First-principles data

PET-OMat-S (machine-learned potential) run on K2SbNbO6 [#123] finished: bulk elastic modulus = 153 GPa
PET-OMat-S+D3(BJ) (machine-learned potential) run on ZnSe finished: bulk elastic modulus = 63 GPa; vs lab value: bulk modulus = 62 GPa (zincblende, ultrasonic)
GGA-PBEsol run on ordered Cd0.5Hg0.5S [#156], same cell size and shape as CdHgSe2 finished: bulk elastic modulus = 31 GPa
PBE+D3 run on rock-salt SrO [#225] finished: bulk elastic modulus = 89 GPa; vs lab value: bulk modulus = 87.3 GPa (298 K, adiabatic)
PET-OMat-S (machine-learned potential) run on AgPb [Pm-3m] finished: bulk elastic modulus = 47 GPa
DFT-LDA run on B1 PbS finished: bulk elastic modulus = 66 GPa; vs lab value: bulk modulus = 58.6 GPa (295 K, Voigt-Reuss-Hill average of measured elastic constants)
EAM (force field) run on Ta2MoCo9 [#160] finished: bulk elastic modulus = 195 GPa
Stillinger-Weber (force field) run on Cd2ZnSe3 [#119] finished: bulk elastic modulus = 57 GPa